Calculated properties

crystal & symmetry & functional & volume [Å^3/atom] & experiment \\
\hline
HfZr$_{5}$Ga$_{2}$O$_{2}$ & #38 & r²SCAN & 16.8 & - \\
Mg2CdN2 & I4/mmm & PBEsol & 12.8 & - \\
ErCuPb & P63mc & r²SCAN & 22.2 & - \\
SnPb & #119 & r²SCAN & 30.1 & - \\
SnTiO$_{3}$ & #11 & r²SCAN & 14.5 & - \\
Ba$_{2}$GeO$_{4}$ & #40 & r²SCAN & 17.9 & - \\
Y$_{4}$Al$_{2}$O$_{9}$ & #14 & PBEsol & 13.4 & volume 13.60 Å³/atom (293 K, diffraction) \\
cubic BaSnO$_{3}$ & #221 & PBEsol & 14.0 & volume 13.87 Å³/atom (diffraction) \\